VMg₆O₈ (Fm3̄m)
functional: r2SCANh
largest atom-resolved magnetic moment: 0.78 μB
μ_0M_s: 0.00 T
energy advantage of parallel spin alignment over the best alternative arrangement: -1 meV per magnetic atom

V2N (P42/mnm)
functional: DFT (r2SCAN)
remark: the magnetic order is undecided
largest atom-resolved magnetic moment: 0.18 μB
μ_0M_s: 0.00 T
spin polarization ratio at the Fermi energy (absolute value): 0.00 %
energy advantage of parallel spin alignment over the best alternative arrangement: -0.3 meV per magnetic atom

NiLiBO₃ (C2/c)
functional: r2SCAN+U
largest atom-resolved magnetic moment: 1.69 μB
μ_0M_s: 0.00 T
energy advantage of parallel spin alignment over the best alternative arrangement: -3 meV per magnetic atom

Ba12V4O19 (C2)
functional: DFT (r2SCAN)
remark: the magnetic order is undecided
largest atom-resolved magnetic moment: 0.84 μB
μ_0M_s: 0.07 T
spin polarization ratio at the Fermi energy (absolute value): 100 %
energy advantage of parallel spin alignment over the best alternative arrangement: 4 meV per magnetic atom

AlCo₆Ti₅ (Immm)
functional: DFT (r2SCAN)
largest atom-resolved magnetic moment: 1.32 μB
μ_0M_s: 0.36 T
spin polarization ratio at the Fermi energy (absolute value): 80 %
energy advantage of parallel spin alignment over the best alternative arrangement: 77 meV per magnetic atom

TlCe₃O (Pm3̄m)
functional: r2SCAN+rVV10
remark: the magnetic order is undecided
largest atom-resolved magnetic moment: 0.89 μB
μ_0M_s: 0.00 T
spin polarization ratio at the Fermi energy (absolute value): 0.00 %
energy advantage of parallel spin alignment over the best alternative arrangement: -17 meV per magnetic atom

RhSc₂ (I4/mmm)
functional: DFT (r2SCAN)
largest atom-resolved magnetic moment: 0.25 μB
μ_0M_s: 0.22 T
spin polarization ratio at the Fermi energy (absolute value): 59 %
energy advantage of parallel spin alignment over the best alternative arrangement: 18 meV per magnetic atom

delafossite FeCuO₂
functional: r2SCAN+U
largest atom-resolved magnetic moment: 4.00 μB
μ_0M_s: 0.00 T
energy advantage of parallel spin alignment over the best alternative arrangement: -10 meV per magnetic atom
expt.: ordered moment 4.4 μB (for Fe, by neutron diffraction), saturation moment per atom 1.25 μB (delafossite, rhombohedral, powder, in a saturating field, 8 K, pulsed-field magnetization)

FeTi₂O₁₀P₂ (P2₁/c)
functional: r2SCAN+U
remark: the magnetic order is undecided
largest atom-resolved magnetic moment: 3.49 μB
μ_0M_s: 0.27 T
energy advantage of parallel spin alignment over the best alternative arrangement: 0.0 meV per magnetic atom

ZrScN₂ (P6₃/mmc)
functional: DFT (r2SCAN)
largest atom-resolved magnetic moment: 0.20 μB
μ_0M_s: 0.00 T
spin polarization ratio at the Fermi energy (absolute value): 0.00 %
energy advantage of parallel spin alignment over the best alternative arrangement: -14 meV per magnetic atom

Cd2NiTeO6 (P21/c)
functional: r2SCAN+rVV10
largest atom-resolved magnetic moment: 1.66 μB
μ_0M_s: 0.00 T
energy advantage of parallel spin alignment over the best alternative arrangement: -3 meV per magnetic atom

Ru₁₂U₂Si₇ (P6̄)
functional: DFT (r2SCAN)
largest atom-resolved magnetic moment: 1.73 μB
μ_0M_s: 0.00 T
spin polarization ratio at the Fermi energy (absolute value): 0.00 %
energy advantage of parallel spin alignment over the best alternative arrangement: -12 meV per magnetic atom